Benchmark for C4H5CoN9 (P21/c)

Volume
- calculated, r²SCAN+rVV10: 10.27 Å³/atom
- lab: 10.83 Å³/atom (293 K, diffraction)